Computed values

Formula	Space group	Functional	Remark	Enthalpy of formation [eV atom⁻¹]	lab value
Ge₂Si₆TaTi₂Zr	#5	SCAN	doubtful: it includes the strain energy of another functional's geometry	-0.46	-
Zr₃TiC₄ (zirconium titanium carbide)	#221	DFT (LDA)	doubtful: it includes the strain energy of another functional's geometry	-0.86	-
rock-salt NaCl	Fm-3m	PBE+D2	-	-2.02	formation enthalpy -411 kJ/mol (298 K, thermochemical table)
CNTiV	#160	PET-OMat-S (machine-learned potential)	-	-1.05	-
ClHf₂PSi₂	#99	r2SCAN+SOC	doubtful: it includes the strain energy of another functional's geometry	-0.90	-
Sr₂FeWO₆ (strontium iron tungsten oxide)	#225	DFT-r2SCAN	-	-2.69	-
La4CuGaO8	C2/m	DFT-PBE	doubtful: it includes the strain energy of another functional's geometry	-2.74	-
Pb₆SnSe₇ (lead tin selenide)	#139	DFT (LDA)	doubtful: it includes the strain energy of another functional's geometry	-0.45	-
HgSeTeZn	#160	PBE+D3(BJ)	-	-0.24	-
AsPPbZn₂	#99	PET-OMAD-S (machine-learned potential)	-	0.00	-
MoTi2N3	P-3m1	DFT-PBE	-	-1.21	-
AsGa₄Sb₃	#156	PET-MAD-S 1.6 (machine-learned potential)	-	-0.25	-
rock-salt LaP	#225	DFT-PBEsol	-	-1.57	formation enthalpy -72.2 kcal/mol (NaCl type)
TiNiSi₄ (titanium nickel silicide)	#166	PET-OMat-S (machine-learned potential)	-	-0.34	-
Mn2Fe3PtNi4	P4mm	DFT-PBE	-	-0.05	-
Mo2SSe2Te	P3m1	rev-vdW-DF2	-	-0.59	-
L12 AgAu₃	#221	PET-OMAD-S (machine-learned potential)	-	-0.04	-
CdZn₃S₄ (cadmium zinc sulfide)	#215	MACE-MPA-0+D3(BJ) (machine-learned potential)	-	-0.81	-
InO₇Si₂Y	#5	MS2	doubtful: it includes the strain energy of another functional's geometry	-2.74	-
TaVS₅ (tantalum vanadium sulfide)	#107	TPSS	doubtful: it includes the strain energy of another functional's geometry	-0.38	-
NiSi	F-43m	LAK	doubtful: it includes the strain energy of another functional's geometry	0.46	NiSi (Pnma): formation enthalpy -85.9 kJ/mol
Sn₃Si₅ (tin silicide)	#6	DFT-r2SCAN	-	0.12	-
MgZnSe₂ (magnesium zinc selenide)	#8	DFT (LDA)	doubtful: it includes the strain energy of another functional's geometry	-0.93	-
O₈SiZr₃	#166	revPBE	-	-2.85	-